Simulation summary

formula  space group  experiment  functional  volume [Å³/atom]
TiNi3Al2  #164  -  MEAM (force field)  12
B2 HfRu  #221  volume = 16.77 Å³/atom (diffraction)  PET-OMAD-S (machine-learned potential)  16